## aluminum tetraoxycarbide (Cmc21), Br replacing O (Br_O) (site 2 of 3), 1 out of 16
DFT-LDA results
remark: doubtful: the moment doesn't fit the electron count, so bands are partly filled on this k-mesh
calculated widest band gap in the vicinity of the Fermi level: 1.026 eV
calculated HOMO-LUMO energy gap ΔE_HL: 0.000 eV

## Ti5MoCo4 (P4/mmm), Hf replacing Ti (Hf_Ti) (site 2 of 3), 1 out of 20
HSE results
density of states within about 0.4 eV of the Fermi energy: 0.669 states/eV per atom

## Sc2Zr2Se5S (Pm)
SevenNet-0 (machine-learned potential) results
formation enthalpy: -1.51 eV per atom

## CaBi2F8, slab cut parallel to the (100) plane, around 8 Å in thickness, indices relative to the ordered structure's axes, outermost F exchanged for H
HSE results
E_vac − E_CBM: 2.50 eV

## MnPt3O8 (R-3m), sheet, 2 layers
rVV10 results
remark: not the ground state
ionisation energy: 7.31 eV

## Rh3Pt12Cu (P4/mmm)
GGA-PBEsol results
bulk modulus B: 283 GPa

## ScZrTiNbC4 (Imma)
PET-OMAD-S (machine-learned potential) results
average volume per atom: 11.4 A^3/atom

## TiNiAl6(010) surface (C2/m), 5.9 Å slab
GGA-PBEsol results
WF: 4.38 eV

## Mg4Ag3Al (P4/mmm)
HSE results
density of states within about 0.4 eV of the Fermi energy: 0.261 states/eV per atom

## CrB-type LaGa
r2SCAN+SOC results
density of states within about 0.2 eV of the Fermi energy: 0.762 states/eV per atom
avg. Fermi velocity v_F: 2.254 10⁵ m/s

## Zr2TiS3Se3 (Cm), sheet, 1 layer
rVV10 results
formation enthalpy: -1.31 eV per atom

## Ba4AlIn3Sn4H4 (P3m1)
r²SCAN results
electron effective mass m*: 0.29 m_e

## Pt2Ni2Cu2Al9 (P3m1), neutral Ni self-interstitial (Ni_i), 45-atom simulation cell, with respect to the elemental phases
GGA-PBEsol results
energy of formation: -0.47 eV

## Sr2ZrMnO6 (Fm-3m)
optB86b-vdW+U results
remark: not the ground state
maximum local spin moment: 2.942 μ_B

## Zr6NO (P-31c), neutral N monovacancy (V_N), simulation box of 32 atoms
GGA-PBEsol results
density of states within about 0.4 eV of the Fermi energy: 0.721 states/eV per atom

## ordered Rb0.2K0.8F, slab cut parallel to the (110) plane, ~11 Å thick ({321} of the parent cubic lattice), outermost K replaced by Cs
GGA-PBEsol results
ionisation energy: 5.19 eV

## Cs2GeI4(100) surface (I4/mmm), 14.5 Å slab
HSEsol results
calculated minimum direct band gap: 1.498 eV

## Ti5Co3Al2(110) surface (P4/mmm), 6.1 Å slab
r²SCAN results
remark: doubtful
WF: 4.15 eV

## K2N2F (P-1), P replacing N (P_N), 1 out of 14
HISS results
density of states within about 0.4 eV of the Fermi energy: 0.160 states/eV per atom

## RbNa2Bi(100) surface (Pmmn), 10.9 Å slab
vdW-DF results
ionisation energy: 2.67 eV

## HfNb2CN2 (I4mm), (110) surface, 8.9 Å film
GGA-PBEsol results
WF: 3.03 eV

## Cs2Ga2P2O (C2/m)
SevenNet-l3i5 (machine-learned potential) results
average volume per atom: 26.7 A^3/atom

## HfSnO4, slab cut parallel to the (001) plane, around 10 Å in thickness, indices relative to the ordered structure's axes, outermost O exchanged for S
HSE results
calculated band gap E_g: 1.92 eV

## Ti5Ru6Sb (Immm), (001) surface, 6.5 Å film
GGA-PBEsol results
density of states within about 0.2 eV of the Fermi energy: 0.790 states/eV per atom

## BaIrPdIn2 (P4/nmm)
vdW-DF2 results
remark: doubtful: it includes the strain energy of another functional's geometry
formation enthalpy: -0.44 eV per atom

## PdSnF6 (P-31c)
optPBE-vdW results
remark: doubtful: it includes the strain energy of another functional's geometry
formation enthalpy: -1.98 eV per atom

## Tl3AsSe3 (R3m)
GGA-PBEsol results
average volume per atom: 27.8 A^3/atom
lab value: volume 28.50 Å³/atom (diffraction)

## PtNiSb4(110) surface (P2/m), 6.3 Å slab
HSE results
ionisation energy: 4.75 eV

## CaGa4(100) surface (I4/mmm), 10.8 Å slab
DFT-LDA results
WF: 4.14 eV

## BeCdHgTe3 (Cm), neutral H interstitial defect (H_i), 36-atom simulation cell, with respect to the elemental phases
MACE-MPA-0 (machine-learned potential) results
energy of formation: 1.03 eV

## CoOsF6(11-20) surface (R-3), 10.4 Å slab
HSE results
maximum local spin moment: 2.709 μ_B

## Mg2Zn3SSe4 (Imm2), Cu replacing Mg (Cu_Mg) (next to 4 Se), 1 out of 10
GGA-PBEsol results
substitution energy: 2.83 eV